Computed values

Formula & Space group & System & Functional & Result & expt. \\
\hline
wurtzite ZnO & P63mc & +1.6% biaxial strain in the (0001) plane, other dimensions held & WC & directionally averaged hole effective mass (harmonic mean) 0.442 m_0; strain energy per atom 6.122 meV atom⁻¹; mean in-plane stress (negative in compression) 4.922 GPa & unstrained ZnO (wurtzite, P63mc): hole mass = 0.59 m_e \\
B6 La1 & Pm-3m, no. 221 & at 2.5 GPa & r2SCAN & cell volume per atom 10.1 Å^3/atom & B6 La1 (Pm-3m) at ambient pressure: volume = 10.26 Å³/atom (diffraction) \\